Calculated properties

r2SCANh run on palmierite-type V2Sr3O8 finished: computed bandgap = 5.07 eV [observed: band gap = 3.75 eV (powder, UV-vis diffuse reflectance)]
HSE run on tetragonal LuSeF (space group P4/nmm, #129) finished: computed smallest direct gap = 1.97 eV
r2SCAN+rVV10 run on monoclinic HgCl (space group P2_1/c, #14) finished: ΔEf = -0.72 eV/atom [observed: Hg2Cl2 (calomel, I4/mmm): formation enthalpy = -265.4 kJ/mol (298.15 K)]
r2SCAN+rVV10 run on monoclinic Mg5BaP4 (space group P2/c, #13) finished: average volume per atom = 22.5 Å³ per atom